Computed values

Crystal  Symmetry  Case  Method  Remark  Result  expt.
tetragonal scheelite bismuth vanadate(001) surface  -  8.7 Å film  LDA  -  electron affinity 5.6 eV  -
wurtzite gallium arsenide(10-10) surface  P6_3mc, no. 186  13.8 Å film  PET-OMat-S+D3(BJ) (machine-learned potential)  -  surface energy 0.7 J/m²  GaAs (F-43m): surface energy = 0.76 J/m² (single crystal, (110) face, double cantilever beam)
Cd3S2Se  Imm2  (010) surface, 6.3 Å film  PBEsol  -  ionization energy 5.7 eV  -
monoclinic Ge5Si  Cm, no. 8  neutral Ge vacancy (V_Ge) (next to 4 Ge), 30-atom cell, Si-rich  PBEsol  -  formation energy 2.6 eV  -
rhombohedral ordered Al1.5Ga0.5O3  R3, no. 146  neutral H interstitial defect (H_i), 40-atom cell, from the pure elements  PBEsol+D3(BJ)  doubtful: it includes the strain energy of another functional's geometry  formation energy 3.0 eV  -
wurtzite aluminum nitride(10-10) surface  P6_3mc, no. 186  16.2 Å film  PBEsol  -  mean distance to the nearest neighbour 1.862 Å; distance between the film's outermost nuclei 14.35 Å; shortest distance between two atoms 1.774 Å  -
tetragonal ordered W0.5Mo0.5Ge0.5Si1.5(110) surface  P4mm, no. 99  4.6 Å film  PBEsol  -  surface energy 2.2 J/m²  -
wurtzite gallium phosphide(11-20) surface  P6_3mc, no. 186  7.7 Å film  PBE+D3(BJ)  -  calculated band gap 1.7 eV  GaP (P63mc): band gap = 2.19 eV (nanostructure, film, 10 K, photoluminescence excitation)
pyrite-type ruthenium disulfide(001) surface  -  5.6 Å film  r2SCAN  -  ionization energy 5.1 eV  -
monoclinic ordered SnS0.5Se1.5  Cm, no. 8  sheet, 2 layers  r²SCAN+D3(BJ)  -  hole mass (harmonic mean over directions) 0.380 m_e  -
orthorhombic In2AlP2Sb(100) surface  Imm2, no. 44  10.5 Å film  PBE  -  ionization energy 4.9 eV  -
Mo4SeTe7  Pm  neutral Te vacancy (site 6 of 7), 24-atom cell, from the pure elements  rev-vdW-DF2  -  formation energy 2.9 eV  -
ScTaFe2  Fm-3m  Ni substituting for Fe, 1 in 16  PBEsol  -  lattice constant a 6.062 Å; mean distance from the doped site to its 8 nearest neighbours 2.638 Å; change in volume per atom 0.319 %  -
cubic Na2PtH6(110) surface  Fm-3m, no. 225  7.7 Å film  r2SCAN  -  electron affinity 2.3 eV  -
orthorhombic Hf2TiN3(001) surface  Immm, no. 71  4.7 Å film  rev-vdW-DF2  -  work function 3.8 eV  -
CaSb2  P21/m  -  optB86b-vdW  -  density of states within about 0.4 eV of the Fermi level 0.292 states/eV per atom  -
nickel monosilicide (NiSi)  -  (001) film, about 8 Å thick  r²SCAN+SOC  -  work function 4.4 eV  -
trigonal ordered Mg2Ge0.5Sn0.5O4  P3m1, no. 156  substitutional Li on the Mg site (Li_Mg) (site 2 of 2), 1 in 8  MACE-MPA-0+D3(BJ) (machine-learned potential)  -  substitution energy 3.3 eV  -
Ca4SiIBr3  P-43m  -  LDA  -  formation energy -1.4 eV per atom  -
rhombohedral ordered SnS0.4Se0.6(11-20) surface  R-3m, no. 166  6.3 Å film  PBE  -  electron affinity 4.1 eV  -
cubic YAu4Ag  F-43m, no. 216  substitutional In on the Au site (In_Au), 1 in 16  PBEsol  -  lattice constant a 7.715 Å; mean distance from the doped site to its 6 nearest neighbours 2.716 Å; change in volume per atom 0.928 %  -
CaF2-type cobalt disilicide(111) surface  -  18.6 Å film  PBE  -  density of states within about 0.2 eV of the Fermi level 0.493 states/eV per atom  -
monoclinic SiGe2N4  P2_1/m, no. 11  -  MACE-MPA-0+D3(BJ) (machine-learned potential)  -  volume 12 Å³ per atom  -
thortveitite (scandium disilicate)  -  -  GW (G0W0@PBE)  -  calculated band gap 7.3 eV  -
tetragonal aluminum vanadate (AlVO4)  I-4m2, no. 119  substitutional Pb on the Al site (Pb_Al), 1 in 5  LDA  doubtful: the moment doesn't fit the electron count, so bands are partly filled on this k-mesh  calculated widest gap near the Fermi level 0.736 eV; calculated gap between filled and empty levels 0.000 eV  -
AgCu6  C2/m  -  r2SCAN  -  volume 12 Å³ per atom  -
alpha-quartz SiO2  P3221  (0001) surface, 12.7 Å film  PBE+D3(BJ)  -  ionization energy 8.3 eV  SiO2 (amorphous): ionisation energy = 9.4 eV
monoclinic titanium orthosilicate (TiSiO4)  P2/c, no. 13  (001) facet, 8.9 Å film  PBEsol  -  surface energy 1.3 J/m²  -
silver (Ag)  -  (0001) film, about 7 Å thick, with In for the outermost Ag  PBE+D4  doubtful  density of states within about 0.2 eV of the Fermi level 0.304 states/eV per atom  -
monoclinic Hf3SnGe2Si2O16  C2, no. 5  -  SevenNet-l3i5 (machine-learned potential)  -  transverse speed of sound in a polycrystal 3.169 km/s; elastic Debye temperature 487.1 K  -
rhombohedral NbSSe  R3m, no. 160  substitutional P on the S site (P_S), 25% P  PBE+D3(BJ)  -  density of states within about 0.4 eV of the Fermi level 0.600 states/eV per atom  -
monoclinic ordered Ta1.5Nb1.5CN2  Cm, no. 8  -  PBEsol  -  formation energy -1.1 eV per atom  -